Simulation summary

We ran r2SCAN on Ga6Mn2Hf3 (Pmmn, orthorhombic) and found that its volume is 16.5 Å³ per atom. Measurements on it find a volume of 16.38 Å³/atom (diffraction). We ran r2SCAN on NiZr2Sc (Cmcm, orthorhombic) and found that its volume is 19.9 Å³ per atom. We ran GW (G0W0@r²SCAN) on Nb2Ca3O8 (I41/a, tetragonal) (start: r²SCAN) and found that its theoretical band gap is 5.88 eV. We ran r2SCAN on AlCoMn2 (F-43m, cubic) and found that its bulk modulus is 106 GPa. When a H interstitial defect in SnCdAg2Se2S2 (C2, monoclinic) is calculated with a hydrogen-like model (on r²SCAN+rVV10's band mass) (remark: a hydrogen-like estimate), the defect's deepest level, from the nearer band edge is 0.01 eV and the defect's donor level, below the conduction-band bottom is 0.01 eV. We ran r²SCAN, harmonic on SrMg2P2O8 (P-3, trigonal) and found that its lowest optical phonon at Γ (negative if imaginary) by r2SCAN is 80 cm⁻¹, its highest phonon at Γ without the LO shift by r2SCAN is 1192 cm⁻¹, its lowest phonon among the waves that double the cell (negative if imaginary) by r2SCAN is 30 cm⁻¹, its most imaginary phonon (negative, or 0 if there is none) by r2SCAN is 0 cm⁻¹, its top of the phonon spectrum by r2SCAN is 1262 cm⁻¹ and its mean phonon frequency by r2SCAN is 473 cm⁻¹. We ran the study of doping limits (r²SCAN, against HSE06's band edges) on ZnAlAsS (R3m) and found that its n-type doping limit below the conduction-band bottom is 0.57 eV, its p-type doping limit above the valence-band top is 0.31 eV and its lower doping limit is 0.31 eV. When the (101) surface of L10 NiPt (P4/mmm) is calculated with r2SCAN, the adsorption energy of H by r2SCAN is -0.43 eV, the adsorption energy of OOH by r2SCAN is 3.215 eV and the adsorption energy of H less that of OOH by r2SCAN is -3.65 eV. When Mg3Se2S (Cc, monoclinic) is calculated with a fit to the RPA's screening (on r²SCAN's bands), the inverse range of the screening is 1.16 Å⁻¹. When Pt6MnZr (P4/mmm, tetragonal) is calculated with r2SCAN (remark: the magnetic order is undecided), the magnetic moment is 0.62 μB per atom. When HfTi5C4 (C2/m) is calculated with r2SCAN, the formation energy is -0.81 eV per atom. We ran HSE06 on Ta3Bi7O18 (C2/m, monoclinic) and found that its theoretical least direct gap is 3.68 eV. When SnGa4Sb2Se (I-4, tetragonal) is calculated with r2SCAN, the volume is 27.9 Å³ per atom. We ran r2SCAN on LaRh2Ge2 (I4/mmm) and found that its volume is 18.7 Å³ per atom. When AlBeTa4 (I422, tetragonal) is calculated with r²SCAN+rVV10, the theoretical band gap is 0.00 eV. We ran r2SCAN on PbFCl-type PrOCl and found that its electronic permittivity by r2SCAN is 4.09. We ran HSE06 on GaCuSe2 (Pna21, orthorhombic) and found that its theoretical least direct gap is 1.50 eV. Experimentally, GaCuSe2 (chalcopyrite, I-42d) has a band gap of 1.73 eV (low temperature). When Ga4K2O7 (P21/c, monoclinic) is calculated with r²SCAN+rVV10, the electrons' distance to the next band at their edge is 1.33 eV, the holes' least distance to the next band, among the states near their edge is 0.00 eV, the hole mass in the lightest direction is 5.42 mₑ, the hole mass in the heaviest direction is 31.5 mₑ, the distance from the holes' edge to the other spin's is 0.00 eV and the holes' distance to the next band at their edge is 0.00 eV. We ran r2SCAN on Zr3CaO (Cmcm, orthorhombic) and found that its formation energy is -1.00 eV per atom. We ran r2SCAN on BiSn12Ag3Hf20 (P-31m, trigonal) and found that its density is 12.03 g/cm³, its energy above competing phases is 17 meV/atom, its cohesive energy is 5.32 eV/atom and its states at Fermi level is 0.70 per eV per atom. When Ba3Ga3N5 (C2/c) is calculated with PBEsol, the formation energy is -0.63 eV per atom. When MgAg2GeSe4 (I-4, tetragonal) is calculated with HSE06, the theoretical band gap is 1.56 eV. When BiNiScO (P4/nmm, tetragonal) is calculated with r2SCAN (remark: the magnetic order is undecided), the largest atomic moment is 0.27 μB, the magnetisation is 0.05 T, the size of the spin polarisation at Fermi level is 43 % and the lead of parallel spins over the best other order is 0.0 meV per magnetic atom. When MoTa4C4 (I4/m, tetragonal) is calculated with r2SCAN, the surface energy of the lowest termination of the easiest face at the C-rich limit is 2.05 J/m² and the work function of the lowest termination of the easiest face at the C-rich limit is 3.72 eV. When a Zr2HfC3(10-12) slab (P-3m1, trigonal) is calculated with r²SCAN+rVV10, the work function is 4.15 eV. We ran r2SCAN on the (0001) surface of ZrAuZn4 (P6/mmm) (remark: on (0001), next to Au) and found that its barrier to splitting adsorbed NH3 in r2SCAN is 1.91 eV, its barrier to splitting gaseous NH3 in r2SCAN is 1.23 eV and its transition-state energy for splitting NH3 in r2SCAN is 1.234 eV. When CuCsTe3 (C2/c, monoclinic) is calculated with HSE06, the theoretical least direct gap is 1.20 eV, the theoretical band gap with spin-orbit coupling is 0.88 eV, the density is 5.05 g/cm³ and the energy above competing phases is 43 meV/atom. We ran r2SCAN on AlNi5Sc12 (Immm, orthorhombic) and found that its density is 4.08 g/cm³, its energy above competing phases is 4 meV/atom, its cohesive energy is 4.52 eV/atom and its states at Fermi level is 0.93 per eV per atom. When an AuCa3N(100) slab (Pnma, orthorhombic) is calculated with r2SCAN, the work function is 2.68 eV. When In2MgS4 (P4122, tetragonal) is calculated with r²SCAN+rVV10, the shear modulus is 29 GPa and the Young's modulus is 76 GPa. When GaMgSrLiS4 (I-4, tetragonal) is calculated with r2SCAN, the magnetic moment is 0.00 μB per atom. We ran r2SCAN on the (011) surface of Zr2TiN (Immm) and found that its work function is 3.62 eV.